Q: What does r2SCANh give for Be4SrO5 (space group C2/c, No. 15)?
A: The magnetic moment is 0.00 μB per atom.

Task: estimate the DFT (r2SCAN) result for In4PdEu (space group Cmcm, No. 63).
Answer: maximum local magnetic moment 6.85 μ_B, saturation magnetisation μ_0M_s 0.00 T, spin polarization ratio at the Fermi energy (absolute value) 0.0 % and energy advantage of parallel spin alignment over the best alternative arrangement -9 meV per magnetic atom

Q: What does DFT (r2SCAN) give for ZrMnCoIr (space group F-43m)?
A: The ρ is 10.73 g cm⁻³, the E_coh is 5.74 eV/atom and the DOS at E_F is 0.31 per eV per atom.

Q: What does r2SCAN, Reuss's bound at 300 K give for Y2ScB4N (space group P63/mmc)?
A: The r2SCAN-calculated K_Reuss at 300 K is 168.4 GPa.

Q: What does hybrid DFT (HSE06) give for AlCsI4 (space group P63mc, No. 186)?
A: The theoretical E_g^dir is 4.32 eV.

Task: estimate the r2SCAN+rVV10 result for TlIn5Se8 (space group C2/m).
Answer: theoretical bandgap 1.39 eV

Task: estimate the DFT (r2SCAN) result for GaZn2Ba2Ge (space group P-6m2, No. 187).
Answer: ΔE_f -0.48 eV/atom

Q: What does r2SCAN+rVV10 give for Ag3SCl (space group R3, No. 146)?
A: The magnetic moment is 0.00 μB per atom.

Q: What does r2SCAN+rVV10 give for Ru2BaO6 (space group P-31m, No. 162)?
A: The ρ is 5.45 g cm⁻³, the ΔE vs. competing phases is -12 meV/atom and the E_coh is 5.33 eV/atom.

Q: What does DFT (r2SCAN) give for Rh4LiS8 (space group P-3m1, No. 164)?
A: The atomic volume is 17.2 Å³/atom.

Q: What does DFT (PBE) give for W3Ta4C4 (space group I4/mmm, No. 139)?
A: The theoretical bandgap is 0.00 eV.

Q: What does hybrid DFT (HSE06) give for TaBa2O3N (space group Immm, No. 71)?
A: The atomic volume is 16.1 Å³/atom.

Q: What does DFT (r2SCAN) give for AlLiK2H6 (space group R-3m, No. 166)?
A: The ρ is 1.62 g cm⁻³ and the E_coh is 2.46 eV/atom.
Experiment gives it a density of 1.571 g/cm³.

Task: estimate the DFT (r2SCAN) result for Mo2Nb2GdH4 (space group I4/mmm, No. 139).
Answer: maximum local magnetic moment 6.87 μ_B, saturation magnetisation μ_0M_s 0.77 T, spin polarization ratio at the Fermi energy (absolute value) 13 % and energy advantage of parallel spin alignment over the best alternative arrangement 0.3 meV per magnetic atom

Q: What does DFT (r2SCAN) give for TlCs3ICl5 (space group F-43m, No. 216)?
A: The atomic volume is 40.6 Å³/atom.

Task: estimate the DFT (r2SCAN) result for IrOs3W (space group P21/m, No. 11).
Answer: ΔE_f -0.14 eV/atom

Q: What does DFT (r2SCAN) give for Sc2Si3 (space group Pmma, No. 51) (no spin)?
A: The ρ is 3.33 g cm⁻³, the E_coh is 5.03 eV/atom and the DOS at E_F is 0.43 per eV per atom.

Q: What does DFT (r2SCAN) give for Be3Sc2O9B2 (space group P3, No. 143)?
A: The modulus of rigidity is 73 GPa and the Young's modulus E is 190 GPa.

Task: estimate the DFT (r2SCAN) result for KHSO4 (space group P41, No. 76).
Answer: theoretical bandgap 6.15 eV

Task: estimate the DFT (r2SCAN) result for K2PdF4 (space group P4/mmm).
Answer: magnetic moment 0.00 μB per atom

Task: estimate the DFT (r2SCAN) result for AuLiF6 (space group P63/m, No. 176).
Answer: magnetic moment 0.00 μB per atom

Task: estimate the DFT (r2SCAN) result for Yb3La3Sb4 (space group P4/nmm, No. 129).
Answer: ρ 7.29 g cm⁻³, E_coh 4.05 eV/atom and DOS at E_F 0.588 per eV per atom

Task: estimate the DFT (PBE) result for Hf2NaN3 (space group Cmc21, No. 36).
Answer: theoretical bandgap 2.53 eV

Q: What does DFT (PBEsol) give for BaAg2Ge2 (space group I4/mmm)?
A: The ρ is 7.48 g cm⁻³ and the DOS at E_F is 0.35 per eV per atom.

Q: What does G0W0 with the Bethe-Salpeter equation (from r2SCAN) give for AlNaK2P2 (space group Ibam, No. 72) (remark: estimated for the indirect exciton, with the direct one at 2.78 eV)?
A: The theoretical optical band gap (G0W0-BSE) is 2.48 eV.

Task: estimate the PBEsol+DMFT at 600 K, paramagnetic result for Ga2Fe (space group I-42d, No. 122) (double counting: following, kelvin: 600).
Answer: charge gap of the paramagnetic DMFT solution 0.0 eV, m*/m_DFT from DMFT 1.7, coefficient of the T-linear electronic heat capacity per formula unit in DMFT 0.50 mJ/(mol K²), largest screened local moment along one axis from paramagnetic DMFT 0.3 μ_B and largest single-axis instantaneous local moment from dynamical mean-field theory 1.82 μ_B

Task: estimate the DFT (r2SCAN) result for Cr3CsOS3 (space group Cmmm, No. 65).
Answer: atomic volume 22.0 Å³/atom

Q: What does DFT (r2SCAN) give for Zr2V3Ir (space group P63/mmc)?
A: The magnetic moment is 0.00 μB per atom.

Q: What does the RPA on the volume (on PBEsol's orbitals) give for Ag2HgI4 (space group I-4)?
A: The equilibrium volume V_0 within the random phase approximation (RPA) is 36.31 Å³/atom.
Measurements on it find a volume of 36.01 Å³/atom (diffraction).

Task: estimate the DFT (r2SCAN) result for KSbF6 (space group R-3, No. 148).
Answer: ΔE_f -2.76 eV/atom

Task: estimate the DFT (r2SCAN) result for MoB3P5 (space group P63mc, No. 186) (no spin).
Answer: bulk modulus B 163 GPa

Q: What does DFT (r2SCAN) give for Cs2PbF6 (space group P-3m1)?
A: The ρ is 5.45 g cm⁻³ and the E_coh is 3.71 eV/atom.